monoclinic HfV2PtS8 (C2/m, #12), in the HfSn2PtS8 lattice; DFT-PBEsol; density of states within about 0.4 eV of the Fermi energy 0.577 states/eV per atom; spin polarization P close to the Fermi level 70.93 %; largest on-site spin moment 1.089 Bohr magnetons
tetragonal AgGaS2; PET-OMAD-S (machine-learned potential); V/N 21.0 Å^3/atom [measured: volume 21.30 Å³/atom (diffraction)]
SrLa (P-3m1); DFT-PBEsol; ρ(300 K) 158.7 μΩ-cm
rhombohedral CsFeF6 (R-3m, #166); TM; largest on-site spin moment 2.333 Bohr magnetons
tetragonal Au2PdCuIn2 (P-4m2, #115); r2SCAN+SOC; density of states within about 0.2 eV of the Fermi energy 0.366 states/eV per atom
rhombohedral InAu2Sb (R-3m, #166), +1.6% axial strain in the [1-100] direction; PET-OMat-S (machine-learned potential) (remark: doubtful: it relaxed to a cell whose proportions differ from the given one's by over 8%); V/N 23.8 Å^3/atom
rhombohedral Sc2TeSe (R-3m, #166); PET-OMat-S (machine-learned potential); V/N 23.1 Å^3/atom
orthorhombic Sr2PdPtCd6 (Amm2, #38); BEEF-vdW (remark: doubtful: it includes the strain energy of another functional's geometry); formation energy per atom -0.38 eV per atom